When triclinic Bi$_8$F$_6$Si (space group P1) is calculated with r²SCAN, the cell volume per atom is 25 Å3/atom. We ran r²SCAN on monoclinic Ag$_2$O$_2$Zn (space group P2$_1$/c) and found that its cell volume per atom is 15 Å3/atom. When trigonal GeO$_6$Se$_2$ (space group P$\bar{3}$) is calculated with r2SCAN+rVV10, the cell volume per atom is 13 Å3/atom. We ran HSE06 on monoclinic O$_8$Te$_3$ (space group C2) and found that its cell volume per atom is 14 Å3/atom. Experimentally, NaS2Sb (P-1) has a volume of 23.95 Å³/atom (diffraction). When monoclinic NaS$_2$Sb (space group C2/c) is calculated with r2SCAN+rVV10, the cell volume per atom is 23 Å3/atom. When tetragonal K$_2$Pd$_3$Te$_4$ (space group P4/nmm) is calculated with HSE06, the cell volume per atom is 36 Å3/atom. When rhombohedral Mg$_{19}$N$_{18}$Zn$_8$ (space group R3m) is calculated with r²SCAN, the cell volume per atom is 12 Å3/atom. When tetragonal Li$_2$O$_6$Ti$_3$ (space group I4$_1$/amd) is calculated with r²SCAN, the cell volume per atom is 9 Å3/atom. When trigonal CuHg$_3$Pd$_5$ (space group P$\bar{3}$1m) is calculated with r²SCAN, the cell volume per atom is 16 Å3/atom. When tetragonal BeCo$_2$Fe (space group P4/mmm) is calculated with r²SCAN, the cell volume per atom is 10 Å3/atom. When monoclinic AsSi (space group P2$_1$/m) is calculated with r²SCAN, the cell volume per atom is 25 Å3/atom. When tetragonal Li$_5$N$_4$Zn (space group P4/m) is calculated with r²SCAN, the cell volume per atom is 8 Å3/atom. Experiment gives S2Si (I-42d) a volume of 21.34 Å³/atom (diffraction). We ran r²SCAN on cubic S$_2$Si (space group I$\bar{4}$3m) and found that its cell volume per atom is 28 Å3/atom. We ran r²SCAN on trigonal Se$_3$Si$_2$ (space group P$\bar{3}$1m) and found that its cell volume per atom is 28 Å3/atom. When monoclinic S$_5$Sc$_4$SiY$_2$ (space group C2/m) is calculated with PBEsol, the cell volume per atom is 19 Å3/atom. We ran HSE06+D3 on monoclinic BH$_2$NO (space group P2$_1$/c) and found that its cell volume per atom is 8 Å3/atom.